## Mg4Se3S5 (#1)
DFT (r2SCAN) results
mean atomic volume: 22 A^3/atom

## Cs2Ti6V2O17 (C2/m)
PBE+U results
mean atomic volume: 14 A^3/atom

## Cd3BiNAs2 (P-6m2), at 1.5 GPa
DFT-PBE results
mean atomic volume: 27 A^3/atom

## HfTi2N3 (Immm), -1.2% uniaxial strain along [100]
PET-OMat-S (machine-learned potential) results
mean atomic volume: 10 A^3/atom

## KBr (Pm-3m)
DFT-PBEsol results
remark: doubtful
mean atomic volume: 30 A^3/atom
experiment: KBr (Fm-3m): volume = 35.94 Å³/atom (diffraction)

## Zn5S3Se2 (#119)
AM05 results
mean atomic volume: 21 A^3/atom

## Sn3Se4Te2 (#156)
optB88-vdW results
mean atomic volume: 29 A^3/atom

## Li2InSb (P4/mmm), +0.8% biaxial strain in the (001) plane
DFT-PBEsol results
remark: doubtful: the k-mesh, or the interpolation on it, may be too coarse
mean atomic volume: 20 A^3/atom

## Ru3Sr2BaO9 (#123), ε_biax = +0.8% in the (100) plane
MACE-MPA-0 (machine-learned potential) results
mean atomic volume: 13 A^3/atom

## ZnCdO2 (P4/mmm)
DFT (LDA) results
mean atomic volume: 11 A^3/atom

## galena (lead sulphide)
DFT-PBE results
mean atomic volume: 28 A^3/atom
experiment: volume = 25.86 Å³/atom (120 K, diffraction)

## NiPtFeCr (#25), ε_biax = -0.75% in the (100) plane
DFT (r2SCAN) results
mean atomic volume: 13 A^3/atom

## zincblende aluminium nitride
BLYP results
mean atomic volume: 11 A^3/atom
experiment: AlN (P63mc): volume = 10.43 Å³/atom (diffraction)

## Zn5HgS3Se3 (#156)
MACE-MPA-0 (machine-learned potential) results
mean atomic volume: 23 A^3/atom

## Pb2ZrTiO6 (Amm2), +2.25% biaxial strain in the (001) plane
SevenNet-0 (machine-learned potential) results
mean atomic volume: 14 A^3/atom

## TiZrSr2O6 (#38), initial symmetry: Cm (No. 8)
DFT-PBE results
mean atomic volume: 14 A^3/atom

## Nb2Sr4O9 (#164)
DFT (r2SCAN) results
mean atomic volume: 15 A^3/atom

## Pb3SSe2 (#12), ε_biax = +1.2% in the (001) plane
r2SCAN+rVV10 results
mean atomic volume: 28 A^3/atom

## NiPdGe2 (#26)
DFT (r2SCAN) results
mean atomic volume: 15 A^3/atom

## titanium orthosilicate (#216)
DFT-PBE results
mean atomic volume: 21 A^3/atom

## Mo2SbTe3 (#156)
PBE+D3(BJ) results
mean atomic volume: 22 A^3/atom

## low quartz (silicon(IV) oxide), ε_biax = -2% in the (0001) plane
PET-OMat-S (machine-learned potential) results
mean atomic volume: 13 A^3/atom
experiment: unstrained SiO2 (P3221): volume = 12.56 Å³/atom (298 K, diffraction)

## Cu2Co (#225)
DFT-PBE results
mean atomic volume: 14 A^3/atom

## diphosphorus pentaselenide (#43), ε_biax = +1.2% in the (100) plane
DFT-PBEsol results
mean atomic volume: 28 A^3/atom
experiment: unstrained P2Se5 (P21/c): volume = 26.97 Å³/atom (295 K, diffraction)

## BiScO3 (P3m1)
SevenNet-0 (machine-learned potential) results
mean atomic volume: 14 A^3/atom
experiment: BiScO3 (C2): volume = 13.73 Å³/atom (diffraction)

## CSi3 (P-4m2)
DFT (LDA) results
mean atomic volume: 14 A^3/atom

## GeSi6C7 (R3m)
SevenNet-0 (machine-learned potential) results
mean atomic volume: 11 A^3/atom

## Sn4VS9Se (#156), ε_biax = -1.2% in the (0001) plane
PBE+D3(BJ) results
mean atomic volume: 21 A^3/atom

## Hf2SSeTe2 (#156)
optB88-vdW results
mean atomic volume: 27 A^3/atom

## AlGa3Sb4 (#156)
RPBE results
mean atomic volume: 31 A^3/atom

## GeSiS2Se2 (#5), ordering with C2 symmetry, 67% of pairs unlike
DFT (r2SCAN) results
mean atomic volume: 25 A^3/atom

## MoCrC2 (#166)
DFT-PBEsol results
mean atomic volume: 9 A^3/atom